Computed values

- wurtzite SiC, initialized in the wurtzite phase: PW91 (remark: doubtful: it includes the strain energy of another functional's geometry) relative total energy (P3m1 phase taken as zero) -799.9 meV/atom
- Fe$_2$Co$_4$PbSi (#166), +0.5% (0001) biaxial strain: DFT-PBE total magnetic moment per atom 1.19 μB per atom
- Ge2Si (C2/m), at 8 GPa: PET-OMat-S (machine-learned potential) (remark: without LO-TO splitting) top zone-centre optical mode 505 cm-1
- ordered Sc$_{0.5}$Ga$_{0.5}$N (#123), P = 6 GPa: DFT-PBE unit cell dimension a 3.088 Å, lattice parameter c 4.396 Å, crystal density 5.652 g/cc, average nearest-neighbor distance ⟨d$_{NN}$⟩ 2.184 Å, shortest Ga nearest-neighbour distance 2.184 Å, longest Ga bond length in the first coordination shell 2.198 Å
- CsCl-type RuNb: DFT-PBEsol crystal density 10.43 g/cc, average nearest-neighbor distance ⟨d$_{NN}$⟩ 2.717 Å, unit cell dimension a 3.137 Å, average nearest-neighbor distance at the 8-coordinate Nb site 2.717 Å; vs measured: a = 3.176 Å (β austenite, B2, high-temperature phase)
- MnNi2In (Fm-3m): PW91 average DOS within approximately ±0.2 eV of the Fermi level 0.684 states/eV per atom, average electron speed at the Fermi level 4.685 10⁵ m/s, spin polarization ratio near the Fermi energy -34.18 %, largest atomic spin magnetic moment 3.462 μB; vs measured: ordered moment 3.7 μB (for Mn, 15 K, XMCD)
- PbTiO$_2$S (#25), P = 3 GPa: DFT-PBEsol unit cell dimension a 3.810 Å, length of lattice vector b 4.819 Å, crystal density 7.008 g/cc, average nearest-neighbor distance ⟨d$_{NN}$⟩ 2.122 Å, shortest Ti nearest-neighbour distance 1.763 Å, longest Ti bond length in the first coordination shell 1.929 Å
- TaSbBr, freestanding sheet: rVV10 (remark: doubtful) workfunction 3.36 eV